Task: estimate the LDA result for Co2NiSi6 [Immm].
Answer: energy of formation -0.60 eV per atom

Q: What does HSEsol give for a 2D form of cupric oxide (remark: doubtful: this k-mesh is coarse for a metal)?
A: The work function is 5.53 eV.

Q: What does PBEsol give for Ti4Si3Ge [Pmmm] (-2% biaxial strain in the (010) plane) (remark: doubtful)?
A: The energy relative to the unstrained cell is 9.410 meV/atom.

Q: What does MACE-MPA-0 (machine-learned potential) give for hexagonal Mg2Ni [P6222] (+1% biaxial strain in the (11-20) plane)?
A: The volume is 17.5 Å³ per atom.
In experiments on unstrained Mg2Ni (P6222), the volume is 17.25 Å³/atom (diffraction).

Task: estimate the r2SCAN result for Bi₂Zn₃ [Pn-3m, #224] (under 6 GPa) (remark: doubtful).
Answer: density of states within about 0.2 eV of the Fermi level 0.216 states/eV per atom

Q: What does SevenNet-l3i5 (machine-learned potential) give for Sn₂ZnMgO₆ [R3, #146]?
A: The bulk modulus is 141 GPa.

Task: estimate the LDA result for scandium bismuthide [Fm-3m, #225].
Answer: density 8.293 g/cm³, mean distance to the nearest neighbour 2.940 Å, lattice constant a 5.881 Å and mean distance from the Bi site to its 6 nearest neighbours 2.940 Å
As measured, it has a = 5.954 Å (NaCl type, X-ray diffraction).

Task: estimate the PET-OMAD-S (machine-learned potential) result for CSi₃ [P3m1, #156] (under uniaxial strain of -2.4% in the [0001] direction).
Answer: volume 14.4 Å³ per atom